{"compound": "HfTaCrN3", "space_group": "#44", "system": "(010)-oriented surface, 8.7 Å film", "method": "PBEsol", "magnetic moment per atom [μ_B/atom]": 0.28}
{"compound": "Mn2Fe3", "space_group": "#12", "method": "PBEsol", "N(E) within ~0.2 eV of EF [states/eV per atom]": 1.615}
{"compound": "antimony triselenide (Sb2Se3)", "space_group": "#62", "system": "2D form, 2 layers", "method": "HSE06@PBE", "calculated energy gap [eV]": 1.21, "measured": "bulk Sb2Se3 (Pnma): band gap = 1.2 eV (300 K)"}
{"compound": "ordered Hf0.5Zr0.5PCl", "system": "2D form", "method": "PBE", "ionization potential (IP) [eV]": 5.82}
{"compound": "ordered Sn0.375Si0.125Ge0.5", "space_group": "#156", "method": "r2SCANh", "calculated electronic gap between occupied and empty levels [eV]": 0.190}
{"compound": "TaNb3S8", "space_group": "Cmmm", "system": "(100) surface, 4.2 Å film", "method": "r2SCAN", "work function [eV]": 5.47}
{"compound": "CsAlS2", "space_group": "#227", "method": "PBE", "ρ [g/cm³]": 2.799, "mean nearest-neighbour distance [Å]": 2.715, "a [Å]": 10.21, "mean bond length at the S site for 2-fold coordination [Å]": 2.210}
{"compound": "cadmium tetraphosphide (CdP4)", "space_group": "#14", "system": "(010)-oriented surface, 5.1 Å film", "method": "revPBE+D3(BJ)", "remark": "doubtful: it includes the strain energy of another functional's geometry", "surface energy per unit area [J m⁻²]": 1.28}
{"compound": "NiAl7", "space_group": "#187", "method": "PET-OMat-S (machine-learned potential)", "heat of formation [eV atom⁻¹]": -0.08}
{"compound": "ScIn2Al3N6", "space_group": "P31m", "system": "(10-10) surface, 9.8 Å film", "method": "PET-OMAD-S (machine-learned potential)", "surface energy per unit area [J m⁻²]": 1.49}
{"compound": "caesium telluride (Cs2Te)", "space_group": "#62", "method": "PBEsol", "a [Å]": 9.234, "b-axis lattice constant [Å]": 5.705, "unit-cell edge length c [Å]": 11.38, "ρ [g/cm³]": 4.360, "mean nearest-neighbour distance [Å]": 3.730, "shortest interatomic distance [Å]": 3.668, "measured": "a = 9.512, b = 5.838, c = 11.748 Å (on the paper's own axes), density = 4.3 g/cm³ (pycnometric)"}
{"compound": "insizwaite (platinum dibismuthide)", "system": "(001)-oriented surface, 13.4 Å film", "method": "RPBE", "N(E) within ~0.2 eV of EF [states/eV per atom]": 0.397}